Computed values

When LiVIrAl (F-43m) (on the lattice of LiTaIrAl) is calculated with HISS, the calculated VBM–CBM gap is 1.14 eV.
When CGe2Si11 (#44) (pressurized to 3 GPa) is calculated with DFT-PBEsol, the calculated VBM–CBM gap is 0.00 eV.
We ran DFT-PBEsol on Cu2Ni3Sn2 (#12) (-1.5% equibiaxial strain in (001)) and found that its calculated VBM–CBM gap is 0.00 eV.
When C7H7NO3S (#2) (pressurized to 6 GPa) is calculated with PBEsol+D3(BJ), the calculated VBM–CBM gap is 1.32 eV.
We ran HSE03 on NiCuIn (Imma) (at 4.5 GPa) and found that its calculated VBM–CBM gap is 0.00 eV.
When BaIn2 (#191) is calculated with DFT-PBEsol, the calculated VBM–CBM gap is 0.00 eV.
We ran HSE12s on AlCoCuMn (#216) and found that its calculated VBM–CBM gap is 0.00 eV.
We ran HSEsol+SOC on Mg2ZrTaN4 (Imma) (Imma order with 46% unlike pairs) and found that its calculated VBM–CBM gap is 0.00 eV.
We ran hybrid DFT (HSE06) on BiF6Rh (#148) and found that its calculated VBM–CBM gap is 3.75 eV.
When MgB4 (magnesium tetraboride) (#62) (+2.4% equibiaxial strain in (001)) is calculated with hybrid DFT (HSE06), the calculated VBM–CBM gap is 0.56 eV.
When BaCu2F2PbSe2 (#99) is calculated with WC, the calculated VBM–CBM gap is 0.93 eV.
We ran hybrid DFT (HSE06) on thortveitite (scandium disilicate) (pressurized to 7.5 GPa) and found that its calculated VBM–CBM gap is 6.57 eV.
When As3In7P4 (#160) (R3m ordering, 43% unlike pairs) is calculated with hybrid DFT (HSE06), the calculated VBM–CBM gap is 0.92 eV.
We ran hybrid DFT (HSE06) on Al2NiRu4W (#166) and found that its calculated VBM–CBM gap is 0.00 eV.
When Ba2Bi2O7 (#12) (-3.6% equibiaxial strain in (010)) is calculated with hybrid DFT (HSE06), the calculated VBM–CBM gap is 2.60 eV.
When Sr4As2O (I4mm) is calculated with B3LYP, the calculated VBM–CBM gap is 2.32 eV.
We ran AM05 on BCCr4 (#97) (-0.8% equibiaxial strain in (001)) and found that its calculated VBM–CBM gap is 0.00 eV.
We ran N12 on Cu2MgTe4Ti (#38) and found that its calculated VBM–CBM gap is 0.00 eV.
When Br4I2K2Ti (#12) is calculated with WC, the calculated VBM–CBM gap is 1.32 eV.
When Sr3MgO4 (Pm-3m) is calculated with hybrid DFT (HSE06) (remark: doubtful), the calculated VBM–CBM gap is 3.54 eV.
We ran TPSS on FeGaMnMo (#215) and found that its calculated VBM–CBM gap is 0.00 eV.
When IrLiMnO6 (#163) is calculated with hybrid DFT (HSE06) (remark: doubtful), the calculated VBM–CBM gap is 0.00 eV.
We ran vdW-DF-cx on Ni7Rh3 (#12) and found that its calculated VBM–CBM gap is 0.00 eV.
We ran hybrid DFT (HSE06) on Sc2Te3 (scandium(III) telluride) (#167) and found that its calculated VBM–CBM gap is 1.06 eV.
We ran PBEsol+D3 on In2S3 (Cc) (-4.5% uniaxial strain along [010], other dimensions held) and found that its calculated VBM–CBM gap is 1.73 eV. Experimentally, unstrained In2S3 (I41/amd) has a band gap of 2.12 eV (powder, optical characterisation).
When Co2FeRh (#25) is calculated with BLYP (remark: not the ground state), the calculated VBM–CBM gap is 0.00 eV.
We ran hybrid DFT (HSE06) on Al4Fe3Mn (#123) (remark: doubtful: it relaxed to a cell whose proportions differ from the given one's by over 8%) and found that its calculated VBM–CBM gap is 0.00 eV.
When FePdSb (#129) (uudd state) is calculated with HSE12, the calculated VBM–CBM gap is 0.00 eV.
When GeO4Ti (#82) (+1.5% equibiaxial strain in (001)) is calculated with hybrid DFT (HSE06), the calculated VBM–CBM gap is 6.26 eV.
We ran r2SCAN+D3(BJ)-ATM on Ca2LiO6Ru (#87) ([110] axis strained uniaxially by +1.6%) and found that its calculated VBM–CBM gap is 0.00 eV.
When GeIn2S5 (#1) is calculated with hybrid DFT (HSE06), the calculated VBM–CBM gap is 2.75 eV.
When FeIrSe3 (#36) is calculated with BLYP, the calculated VBM–CBM gap is 0.00 eV.